Computed values

With hybrid DFT (HSE06), we obtain for monoclinic Na3GeTe3 (#14) a calculated band gap of 2.1 eV.

Calculations on the (111) surface of BiAlSiO5 (P21/c) with DFT (r2SCAN) yield a surface energy of 1.0 J/m^2.

With r2SCAN+rVV10, we obtain for a (0001)-oriented surface of trigonal In4Rb2Se7 (#159) (remark: may be polar) a surface energy of 0.3 J/m^2.

Calculations on a (100)-oriented surface of orthorhombic PdZn15Te15 (#31) with DFT (r2SCAN) yield a surface energy of 0.3 J/m^2.

With the study of a defect (r2SCAN+rVV10, against HSE06's band edges), we obtain for the H_i defect in tetragonal Cd3HgTe4 (#121) a defect formation energy at mid-gap under the most favorable growth conditions of 1.71 eV.

Calculations on monoclinic Hf6BaN9 (#10) with DFT (r2SCAN) yield a bulk modulus B of 159 GPa.

Calculations on monoclinic BeCo47Si23B (#6) with DFT (r2SCAN) yield a G-modulus of 110 GPa and an E of 285 GPa.

With r2SCAN+rVV10, we obtain for tetragonal ZnThSbN (#129) a mean atomic volume of 21 Å^3/atom.

Calculations on MgHfF6 (R-3) with a hybrid's calculation of manganese's light (HSE06 ΔSCF on r2SCAN+U's structure, scaled to measurement) yield a Mn²⁺ photoluminescence (PL) energy of 2.2 eV.

Calculations on orthorhombic BaSi4O9 (#40) (carriers: electrons) with hybrid DFT (HSE06) yield an effective mass m* of electrons along the axis of smallest mass from the HSE06 hybrid functional of 0.50 m₀, a maximum eigenvalue of the electron effective mass tensor at the HSE06 level of 0.52 m₀, an assured conduction-band density of states effective mass at the HSE06 level of 0.50 m₀, an electron complexity factor (HSE06) of 1, an assured HSE06 conduction-band complexity factor of 1 and a smallest HSE06 direct gap between the first and second conduction bands near the band edge of 1.15 eV.

Calculations on cubic AlBiSr2O6 (#225) with DFT (r2SCAN) yield a G-modulus of 98 GPa and an E of 244 GPa.

Calculations on tetragonal Tl2SmSr (#123) with BEEF-vdW yield an enthalpy of formation of -0.3 eV/atom.

Calculations on trigonal Li2SrSiO4 (lithium strontium orthosilicate) (#152) with hybrid DFT (HSE06) yield a mean atomic volume of 11 Å^3/atom.

With DFT (r2SCAN), we obtain for a (321)-oriented surface of tetragonal NiHf2 (#140) (no spin) a surface energy of 2.2 J/m^2.

With r2SCAN+U, we obtain for Ba4Cu3O6(CO3) (R3m) a mean atomic volume of 15 Å^3/atom.

Calculations on a (210)-oriented surface of orthorhombic Al7As3P2S3 (#26) with r2SCAN+rVV10 (remark: perhaps lowered by a distortion) yield a surface energy of 0.8 J/m^2.

With DFT (r2SCAN), we obtain for hexagonal In3Ir2OsLa3 (#189) a mean atomic volume of 23 Å^3/atom.

Calculations on orthorhombic FeMnZr (#74) with DFT (r2SCAN) yield a G-modulus of 64 GPa and an E of 151 GPa.

Calculations on a (01-12)-oriented surface of rhombohedral MgSiF6 (magnesium fluosilicate) (#148) with DFT (r2SCAN) yield a surface energy of 0.5 J/m^2.

Calculations on CsTh2Zr3N6 (P-3m1) with r2SCAN+rVV10 yield an enthalpy of formation of -1.6 eV/atom.

Calculations on Ir3PtGaGe3 (Pm) with DFT (r2SCAN) yield an enthalpy of formation of -0.4 eV/atom.

With DFT (r2SCAN), we obtain for a (22-1)-oriented surface of monoclinic TcBi3Ag20OF31 (#8) a surface energy of 0.3 J/m^2.

With r2SCAN+rVV10, we obtain for trigonal AgYAsBr (#164) an enthalpy of formation of -1.2 eV/atom.

With r2SCAN+U, we obtain for triclinic Ba4Ni3CrP8O28 (#1) a calculated band gap of 2.8 eV.

With hybrid DFT (HSE06), we obtain for cubic Al5Ga3N8 (#217) a calculated band gap of 4.5 eV.

With DFT (r2SCAN), we obtain for the (01-12) surface of CaCu3 (R-3m) a surface energy of 1.0 J/m^2.

Calculations on orthorhombic VCuK2Se4 (#70) (elements: metals) with r2SCAN+rVV10 yield a lowest formation energy of an AB + BA antisite defect pair of 2.17 eV.

Calculations on the (130) surface of LuHf2Pt3Sn2Bi (Imm2) with DFT (r2SCAN) yield an E_vac − EF of 3.9 eV.

Calculations on a (311)-oriented surface of cubic Cd2HgPt (#225) with r2SCAN+rVV10 (remark: perhaps lowered by a distortion) yield a surface energy of 0.7 J/m^2.

Calculations on La16Ni7CoO32 (P2/m) with r2SCAN+U yield a G-modulus of 53 GPa and an E of 140 GPa.

Calculations on Ga7RhTi8O28 (P1) with DFT (r2SCAN) yield a G-modulus of 33 GPa and an E of 90 GPa.

With DFT (r2SCAN), we obtain for the (101) surface of Ca9Si4O16(O2) (P21/c) a surface energy of 1.1 J/m^2.